Gd2AgO4 [No. 64] / r2SCAN / largest atom-resolved magnetic moment 6.85 Bohr magnetons / net magnetization 0.00 T / magnetic energy difference ΔE = E_other − EFM (lowest-energy other order) -5 meV per magnetic atom
FeOsF6 [No. 2] / r2SCAN+U / volumetric mass density 5.73 g cm⁻³
AgMnF4 [No. 14] / r2SCAN+rVV10 / volumetric mass density 5.13 g cm⁻³ / energy relative to competing phases -8 meV per atom / atomization energy per atom 4.03 eV/atom
LaIrPbH2 [No. 194] / r2SCAN / theoretical E_gap 0.0 eV
K2PdF4 [No. 123] / evGW0 / theoretical E_gap 5.9 eV
KSr3SnCl3 [No. 221] / HSEsol / theoretical E_gap 0.6 eV
Cs2AgIBr2 [No. 62] / HSEsol / theoretical E_gap 3.8 eV [observed: optical gap = 3.53 eV (powder, UV-vis spectrum)]
LiSc2Ge2 [No. 127] / r2SCAN / formation energy from the elements -0.7 eV/atom
FeTi2O4 [C2/c] / r2SCAN+U / magnetic moment per atom 0.3 μ_B/atom
MnMoBr6 [P312] / r2SCAN+U+rVV10 / magnetic moment per atom 0.9 μ_B/atom
Sr2CrRuO6 [No. 148] / r2SCAN+U / formation energy from the elements -2.5 eV/atom
La2Mn2SiO7 [No. 113] / HSE06 / formation energy from the elements -2.9 eV/atom
GdScS3 [No. 62] / r2SCAN+rVV10 / magnetic moment per atom 0.0 μ_B/atom
LaMnGeH [No. 129] / r2SCAN / magnetic moment per atom 0.0 μ_B/atom
Na3VCl6 [No. 14] / a test of r2SCAN's magnetic order (no splitting calculated) / average altermagnetic splitting ⟨ΔE⟩ from HSE06 0.000 eV
Ca2MnAs2 [No. 72] / r2SCAN / volumetric mass density 3.94 g cm⁻³ / energy relative to competing phases -37 meV per atom / atomization energy per atom 3.80 eV/atom
RuVO2F6 [No. 4] / r2SCAN+U / theoretical E_gap 1.0 eV
BaBeSe2 [No. 122] / HSE06 / theoretical minimum direct band gap 2.52 eV / volumetric mass density 5.06 g cm⁻³ / energy relative to competing phases 136 meV per atom
SbOBr [No. 129] / r2SCAN+D4 / formation energy from the elements -1.1 eV/atom
TmAgTe2 [No. 156] / r2SCAN+rVV10 / volumetric mass density 7.19 g cm⁻³ / energy relative to competing phases 37 meV per atom [observed: density = 7.93 g/cm³ (trigonal, CuScS2 type, X-ray)]
CdCN2 [No. 160] / HSE06 / theoretical minimum direct band gap 3.22 eV
YAu2Si2 [No. 139], without spin polarization / r2SCAN / bulk modulus 127 GPa
Co8P [No. 65] / r2SCAN (remark: the magnetic order is undecided) / largest atom-resolved magnetic moment 2.04 Bohr magnetons / net magnetization 1.49 T / absolute DOS spin polarization at EF 51 % / magnetic energy difference ΔE = E_other − EFM (lowest-energy other order) 3.7 meV per magnetic atom
AgCo3CrSe5 [R3m] / HSE06 / Eg (HSE06) 1.21 eV